Computed values

[vdW-DF-C09] Ba₃IrO₆ (No. 225) (remark: doubtful: it includes the strain energy of another functional's geometry): E_f = -2.29 eV per atom
[HISS] HgZn3Se3Te (P3m1): calculated bandgap = 0.52 eV
[PBEsol] Np (P4/nmm), +2.4% biaxial strain in the (001) plane: DOS near E_F (about ±0.2 eV) = 2.525 states/eV per atom, mean Fermi velocity ⟨v_F⟩ = 1.869 10⁵ m/s, average in-plane stress (σ_xx + σ_yy)/2 (tensile > 0) = 9.886 GPa
[mBEEF] BaAg2GeSe4 (I-42m): E_f = -0.80 eV per atom
[r²SCAN+D3(BJ)-ATM] C₁₇H₁₅NO₄ (No. 1): conduction-band effective mass = 4.51 m₀
[LDA] NbMoWReSe₈ (No. 25), +0.75% isotropic strain within the (010) plane: calculated bandgap = 0.00 eV
[SevenNet-l3i5 (machine-learned potential)] Sc₂P₂Se₃Te₃ (No. 6), P = 4 GPa (remark: doubtful: it relaxed to a cell whose proportions differ from the given one's by over 8%): V/N = 23.4 Å³ per atom
[LDA] Mn₄GaTl (No. 65): DOS near E_F (about ±0.2 eV) = 1.036 states/eV per atom
[r²SCAN+rVV10] Sc4As2PSe (P4/mmm): calculated bandgap = 0.00 eV
[r²SCAN+D3(BJ)] TiSe5 (Cmcm), -1.2% biaxial strain in the (010) plane: first-shell Ti bond distance (max.) = 2.629 Å, ε_⊥ (normal to the (010) plane) = 0.416 %
[HSE03] ZrNiSi₃ (No. 65): DOS near E_F (about ±0.2 eV) = 0.167 states/eV per atom
[PBEsol] GaAl₄As₅ (No. 119), uniaxial strain ∥ [110]: +2%: V/N = 23.0 Å³ per atom
[PBEsol] rutile-type tantalum(IV) oxide, -3.6% isotropic strain within the (110) plane: V/N = 11.0 Å³ per atom; vs expt.: unstrained TaO2 (I41/a): volume = 11.31 Å³/atom (diffraction)
[optB88-vdW] TaWIr₃Co₃ (No. 38), P = 20 GPa: magnetic moment per atom = 0.00 μB/atom
[EAM (force field)] Mo₅Pd (No. 123): V/N = 15.8 Å³ per atom
[PBEsol] Cu₃AuS₂ (No. 155), uniaxial strain ∥ [0001]: +1.5%: direction-averaged hole mass m_h (harmonic mean) = 1.312 m₀, E(ε) − E(0) = 0.756 meV atom⁻¹, uniaxial stress (tension positive) = 0.994 GPa